| crystal | space group | case | theory | result | experiment |
|---|---|---|---|---|---|
| lithium indium oxide | P6̄m2, No. 187 | at 4 GPa, starting from the P3m1 structure | WC | volume 12.2 Å³ per atom | - |
| ordered Zr₀.₅Ti₀.₅N | P4/mmm, No. 123 | under uniaxial strain of +3% in the [001] direction | GGA-PBE | a 3.135 angstrom; unit-cell parameter c 4.571 angstrom; mass per unit volume 6.175 g cm⁻³; mean nearest-neighbour (NN) spacing 2.217 angstrom; minimum first-shell coordination distance d_min of Ti 2.217 angstrom; longest Ti bond length in the first coordination shell 2.286 angstrom | - |
| spinel LiTi₂O₄ | - | - | RPBE | theoretical band gap 0.00 eV | - |
| ordered PtNiGe₀.₅Si₁.₅ | Pm, No. 6 | - | optB88-vdW | electronic DOS in a window of about ±0.2 eV centered on the Fermi energy 0.240 states/eV per atom | - |
| ordered SnMoS₀.₅Se₃.₅ | P3m1, No. 156 | -1.6% equibiaxial strain in (112̄0) | rev-vdW-DF2 | volume 22.1 Å³ per atom | - |
| InTaSe4 | P-6m2 | at 1 GPa | DFT-LDA | electronic DOS in a window of about ±0.2 eV centered on the Fermi energy 0.793 states/eV per atom | - |
| cadmium telluride | P6₄22, No. 181 | - | GGA-PBE | volume 32.4 Å³ per atom | CdTe (F-43m): volume 34.01 Å³/atom (diffraction) |
| parascandolaite (potassium magnesium fluoride) | - | +1.2% equibiaxial strain in (001) | PET-OMAD-S (machine-learned potential) | energy relative to the unstrained structure 1.701 meV per atom; average of the two in-plane principal stresses (tension taken as positive) 1.736 GPa | - |